Simulation summary

## aluminum (Al), under biaxial strain of -1.2% in the (110) plane
DFT (PBE) results
average volume per atom: 16.3 Å³ per atom
experiment: unstrained Al (Fm-3m): volume 16.60 Å³/atom (diffraction)

## CuLaMo2O8 (space group I-4), at 4 GPa
DFT (PBEsol) results
average volume per atom: 12.2 Å³ per atom

## Li2CoGeO4 (space group P2/m)
WC results
average volume per atom: 8.9 Å³ per atom

## Be3Mg (space group No. 187)
MACE-MPA-0 (machine-learned potential) results
average volume per atom: 11.3 Å³ per atom